{"formula": "Na3GaI4", "sg": "I4/mmm", "case": "-3% uniaxial strain along [110]", "xc": "HSE06", "a [Å]": 6.490, "length of lattice vector c [Å]": 13.10, "crystal density [g/cm3]": 3.894, "average nearest-neighbor distance [Å]": 3.236, "smallest first-neighbour distance of sodium [Å]": 3.221, "maximum distance from Na to its first-shell neighbors [Å]": 3.275}
{"formula": "orthorhombic Cd₅Cu", "sg": "Cmmm, No. 65", "xc": "r2SCAN", "a [Å]": 4.290, "b lattice parameter [Å]": 12.70, "length of lattice vector c [Å]": 4.319, "crystal density [g/cm3]": 8.832, "average nearest-neighbor distance [Å]": 2.949, "smallest first-neighbour distance of copper [Å]": 2.950}
{"formula": "Mg3ZnV2O8", "sg": "R-3m", "case": "+2.4% uniaxial strain along [0001]", "xc": "r2SCAN", "a [Å]": 5.881, "length of lattice vector c [Å]": 14.69, "crystal density [g/cm3]": 4.168, "average nearest-neighbor distance [Å]": 1.897, "smallest first-neighbour distance of zinc [Å]": 2.101, "maximum distance from Zn to its first-shell neighbors [Å]": 2.101}
{"formula": "tetragonal Hf₂Ge", "sg": "I4/mcm, No. 140", "case": "+1% strain applied along the [001] axis", "xc": "r2SCAN", "a [Å]": 6.583, "length of lattice vector c [Å]": 5.347, "crystal density [g/cm3]": 12.32, "average nearest-neighbor distance [Å]": 2.774, "smallest first-neighbour distance of germanium [Å]": 2.674, "maximum distance from Ge to its first-shell neighbors [Å]": 2.824, "lab value": "unstrained Hf2Ge (CuAl2 type, I4/mcm): a = 6.58, c = 5.37 Å"}
{"formula": "Al5As4Sb", "sg": "I-4", "xc": "HSE06", "a [Å]": 9.125, "length of lattice vector c [Å]": 5.771, "crystal density [g/cm3]": 3.846, "average nearest-neighbor distance [Å]": 2.479}
{"formula": "CuCrO2", "sg": "P63/mmc", "case": "+0.75% biaxial strain in the (0001) plane", "xc": "PBEsol", "a [Å]": 2.987, "length of lattice vector c [Å]": 11.26, "crystal density [g/cm3]": 5.634, "average nearest-neighbor distance [Å]": 1.870, "smallest first-neighbour distance of chromium [Å]": 1.984, "maximum distance from Cr to its first-shell neighbors [Å]": 1.984, "lab value": "unstrained CuCrO2 (P63/mmc): a = 2.974, c = 11.4 Å (diffraction)"}
{"formula": "trigonal VSe₂", "sg": "P3̄m1, No. 164", "case": "FM state", "xc": "rev-vdW-DF2", "a [Å]": 3.326, "length of lattice vector c [Å]": 6.152, "crystal density [g/cm3]": 5.885, "average nearest-neighbor distance [Å]": 2.482, "lab value": "VSe2 (1T, P-3m1): a = 3.36, c = 6.09 Å"}
{"formula": "monoclinic Fe₅Ga", "sg": "C2/m, No. 12", "case": "FM state", "xc": "r2SCAN", "a [Å]": 8.601, "b lattice parameter [Å]": 4.078, "length of lattice vector c [Å]": 5.017, "crystal density [g/cm3]": 8.074, "average nearest-neighbor distance [Å]": 2.460, "β angle of the conventional unit cell [°]": 125.4}